r2SCAN run on YCo3 in No. 166, -2.4% equibiaxial strain in (0001) finished: magnetic moment per atom = 0.95 μB/atom; vs experiment: unstrained YCo3 (R-3m): saturation moment per atom = 0.3125 μB (polycrystal, 4.2 K, magnetisation isotherms to 10 T)
PBEsol run on B2NAs in No. 160 finished: volume per atom = 9.7 Å3/atom
HSE06@PBE run on CdHgZn2Te4 in I-4, +1.5% uniaxial strain along [110] finished: computed VBM–CBM gap = 1.28 eV
HSE06@PBE run on In2AlN3 in No. 36, pressure: 10 GPa finished: computed E_g^dir = 1.724 eV
LDA run on α-CsCl in No. 221, +1% equibiaxial strain in (001) finished: ΔE vs. the undeformed cell = 0.899 meV atom⁻¹, ⟨σ_∥⟩ (tension positive) = 0.486 GPa
PBEsol run on MnZn in No. 221 (remark: doubtful) finished: G_Hill = 46.22 GPa, Young's modulus E in the Hill approximation = 124.4 GPa, Poisson's ratio (Hill) = 0.345
PET-MAD-S 1.6 (machine-learned potential) run on SnSi9 in No. 119 finished: min. optical phonon freq. at Γ (imag. as negative) = 78.41 cm-1
GFN1-xTB (tight binding) run on Mo6AgS8 Chevrel phase finished: volume per atom = 19.1 Å3/atom
PET-OMat-S (machine-learned potential) run on Pd2GeSi in No. 4 finished: ΔH_f = -0.37 eV atom⁻¹
r2SCAN run on Ge2ZrSiO6 in Pmm2 finished: density = 4.854 g cm⁻³, mean distance to the closest neighbouring atom = 1.850 Å, cell length a = 3.849 Å, unit-cell edge length b = 7.172 Å, c lattice constant = 4.468 Å, avg. NN distance at the Si site (5 neighbors) = 1.787 Å
PBE run on CdZnS2 in P3m1 finished: ΔH_f = -0.69 eV atom⁻¹
rSCAN run on Pb4Se3S in No. 221 finished: volume per atom = 28.6 Å3/atom
PBE run on PbTiSb2 in No. 160, ε_[0001] = -3.6%, uniaxial finished: volume per atom = 36.2 Å3/atom
WC run on KTaS3 in No. 160, pressure: 2 GPa finished: computed E_g^dir = 1.544 eV
LDA run on KCo2Se2 in No. 139, pressure: 1.5 GPa finished: electronic DOS in a window of about ±0.2 eV centered on the Fermi energy = 0.829 states/eV per atom, degree of spin polarisation around E_F = 32.45 %, largest local magnetic moment (spin contribution) = 0.802 μB; vs experiment: KCo2Se2 (I4/mmm): ordered moment = 0.6 μB (for Co, give or take 0.1, at 3.5 K, by neutron diffraction, on a powder)
LAK run on CdZn5S6 in No. 160, uniaxial ε_[0001] = +2%, ε_⊥ = 0 finished: computed VBM–CBM gap = 2.51 eV
PBEsol run on Zr2AlC MAX phase, -2% equibiaxial strain in (0001) finished: computed VBM–CBM gap = 0.00 eV
PBE+D3(BJ) run on ZrReS3Te in No. 156, +1.2% equibiaxial strain in (0001) finished: volume per atom = 21.1 Å3/atom
EAM (force field) run on NiFe in No. 166, -0.8% equibiaxial strain in (0001) finished: ΔE vs. the undeformed cell = 1.704 meV atom⁻¹, ⟨σ_∥⟩ (tension positive) = -3.279 GPa
LDA run on NaZn2In2 in No. 139 finished: min. optical phonon freq. at Γ (imag. as negative) = 41.77 cm-1
PBEsol run on TaSiC2 in No. 186, +3.6% equibiaxial strain in (0001) finished: volume per atom = 12.7 Å3/atom
PBE+U run on MgHgV3O8 in No. 186 finished: magnetic moment per atom = 0.23 μB/atom
PBE+D3(BJ) run on SnPtS4 in C2/m, -2% biaxial strain in the (100) plane finished: volume per atom = 20.2 Å3/atom
LDA run on L12 ScPt3 in No. 221 finished: electronic DOS in a window of about ±0.2 eV centered on the Fermi energy = 0.660 states/eV per atom, ⟨v_F⟩ = 4.039 10⁵ m/s